Simulation summary

Within HLE16, RbBiS2 (rubidium bismuth sulfide) [R3m] (cell parameters taken from CsBiS2) is found to have a theoretical energy gap of 2.10 eV. Measurements on unstrained RbBiS2 (R-3m) find a band gap of 1.36 eV (300 K, thermal gap).